Compound  Space group  Method  Atomic volume [A^3/atom]  experiment
YWN<sub>3</sub>  P2<sub>1</sub>/m, No. 11  r2SCAN  15.6  -
ScRu<sub>6</sub>P<sub>4</sub>  P-6m2, No. 187  r2SCAN  13.6  -
artroeite (PbAl(OH)<sub>2</sub>F<sub>3</sub>)  -  r²SCAN+rVV10  10.8  volume = 11.03 Å³/atom (diffraction)
GdBi2O4Br  P4/mmm  r2SCAN  17.7  volume = 17.40 Å³/atom (diffraction)
KNa3WO5  C2/m  r2SCAN  14.6  volume = 15.13 Å³/atom (diffraction)
MgCr<sub>2</sub>Se<sub>4</sub>  Fd-3m, No. 227  r2SCAN  22.0  -
SrCaCrNbO<sub>6</sub>  Pc, No. 7  r²SCAN+U  11.9  -
RbAu(SO4)2  P-1  r2SCAN  14.8  volume = 14.54 Å³/atom (diffraction)
CaYRh2Zn  Imm2  r2SCAN  19.8  -
InF (indium(I) fluoride)  P4/nmm, No. 129  r²SCAN+rVV10  18.4  -
LiSr2SiO4F  P21/m  r2SCAN  12.6  -
Pb<sub>4</sub>Fe<sub>3</sub>O<sub>8</sub>Br  P4/mmm, No. 123  r²SCAN+U  15.1  -